Computed values

octalithium stannate (P63cm) by GGA-PBEsol => static dielectric constant 9.2
MoVS2Se2 (P-6m2), +1.5% biaxial strain in the (0001) plane, other dimensions held by PBE+rVV10L => density of states within about 0.2 eV of the Fermi level 0.410 states/eV per atom, spin polarisation near the Fermi level -52.32 %, largest spin moment on one atom 0.684 μB
Ga5AlAsSb5 (Cm) by LAK (remark: doubtful: it includes the strain energy of another functional's geometry) => formation energy -0.28 eV per atom
LaVGe4 (F222) by GGA-PBEsol => volume 19.0 Å³ per atom
L12 FePt3 by r²SCAN (remark: not the ground state) => density of states within about 0.2 eV of the Fermi level 0.768 states/eV per atom, mean Fermi velocity 4.012 10⁵ m/s, spin polarisation near the Fermi level -21.40 %, shear modulus (Hill average) 88.72 GPa, Young's modulus (Hill average) 237.7 GPa, elastic constant C11 325.8 GPa
GeSi (Cm) by GGA-PBE => lattice constant a 13.16 Å, lattice constant b 3.969 Å, lattice constant c 5.610 Å, density 3.785 g/cm³, mean distance to the nearest neighbour 2.403 Å, β of the conventional cell 115.2 °
CCrHfSi (R3m) by PET-OMat-S (machine-learned potential) => elastic constant C44 35.31 GPa, Poisson's ratio (Hill average) 0.358, longitudinal speed of sound in a polycrystal 5.196 km/s, transverse speed of sound in a polycrystal 2.446 km/s, elastic Debye temperature 346.3 K
HfNbO8Zr2 (P-4m2), -2% biaxial strain in the (110) plane by GGA-PBEsol => energy relative to the unstrained cell 12.55 meV/atom, mean in-plane stress, positive in tension -9.403 GPa
BaCaO6Ti2 (P4/mmm) by r²SCAN => lattice constant a 3.931 Å, lattice constant c 7.848 Å, density 5.055 g/cm³, mean distance to the nearest neighbour 2.107 Å, shortest distance from Ca to its first shell of neighbours 2.702 Å, longest distance from Ca to its first shell of neighbours 2.779 Å
gallium orthovanadate (Cmmm), on the lattice of AlVO4 by AM05 => mean electron effective mass 0.72 electron masses
Sr3Ti4Cr2O15 (C2) by PBE+U => lattice constant a 16.61 Å, lattice constant b 3.845 Å, lattice constant c 9.641 Å, β of the conventional cell 102.7 °
BaSnO2S (P4/mmm) by RPBE => formation energy -1.51 eV per atom
MgO2Zn (P4/mmm), +1.5% biaxial strain in the (001) plane by PET-OMAD-S (machine-learned potential) => energy relative to the unstrained cell 3.446 meV/atom, mean in-plane stress, positive in tension 3.740 GPa
1T-HfSe2 (P-3m1) by GGA-PBEsol => computed smallest direct gap 1.327 eV [measured: smallest direct gap = 2.02 eV (1T, reflectivity)]
AsIn3Sb2 (Imm2) by GGA-PBEsol => bulk modulus 46 GPa
CoCu2Pd3Sn6 (P-3m1), -2% uniaxial strain along [0001] by r²SCAN => volume 18.9 Å³ per atom